r2SCAN predicts that ScIrPdB2 (I-4m2) has a density of 9.916 g/cc, a nearest-neighbor distance averaged over all atoms of 2.199 Å, an a of 3.754 Å, a unit cell dimension c of 8.680 Å and an avg. NN distance at the Pd site (4 neighbors) of 2.256 Å.
r2SCAN gives PdNiCuSb (Pmmm) a density of states N(E) averaged over approximately E_F ± 0.2 eV of 0.661 states/eV per atom and a mean magnitude of the group velocity on the Fermi surface of 4.651 10⁵ m/s.
HSEsol predicts that PdSe (P63/mmc) has a density of states N(E) averaged over approximately E_F ± 0.2 eV of 0.263 states/eV per atom and a mean magnitude of the group velocity on the Fermi surface of 5.994 10⁵ m/s.
PBEsol predicts that IrNi6Au (P4/mmm) has a formation enthalpy of 0.04 eV atom⁻¹.
r2SCAN gives Mg3Cd2ZnTe6 (P3m1) a conduction-band effective mass of 0.16 m_e.
PET-OMat-S (machine-learned potential) predicts that Co3Pd4Ni (Pmm2) (-0.5% uniaxial strain parallel to [010]) has an E(ε) − E(0) of 0.214 meV per atom and an axial stress under uniaxial loading (tensile positive) of -1.055 GPa.
r2SCAN gives Pb3ZrSn2O9 (Cm) (remark: doubtful) a hole conductivity effective mass (directional harmonic mean) of 0.987 m_e.
LDA predicts that NbMo2O8 (P-3m1) has a density of states N(E) averaged over approximately E_F ± 0.4 eV of 0.281 states/eV per atom.
LDA predicts that TaFe (Pm-3m) (up-up-down-down spin configuration) has a density of states N(E) averaged over approximately E_F ± 0.4 eV of 1.181 states/eV per atom and a highest spin magnetic moment among all atomic sites of 0.764 μB.
EAM (force field) predicts that Co4Ni (Immm) (remark: without LO-TO splitting) has a top zone-centre optical mode of 321 cm⁻¹.
SevenNet-l3i5 (machine-learned potential) predicts that CaAgF4 (I4/mcm) has an average volume per atom of 14.4 Å^3/atom.
vdW-DF-C09 gives Sc5IrIn4 (P4/mmm) a computed VBM–CBM gap of 0.00 eV.
PBEsol gives Ir3Co4 (R3m) (-2% uniaxial strain along [1-100]) a net magnetic moment μ of 0.94 μB/atom.
AM05 predicts that CaRuC (P4/nmm) (pressure: 6 GPa) has a computed VBM–CBM gap of 0.00 eV.
PBEsol predicts that Y2Cu2In (P4/mbm) (+2.4% uniaxial strain parallel to [110]) has a density of states N(E) averaged over approximately E_F ± 0.2 eV of 0.757 states/eV per atom and an axial stress under uniaxial loading (tensile positive) of 1.901 GPa.
PET-OMat-S (machine-learned potential) gives L12 Pd3Sn (Pm-3m) an average volume per atom of 16.5 Å^3/atom. When it is measured, the volume is 15.61 Å³/atom (diffraction).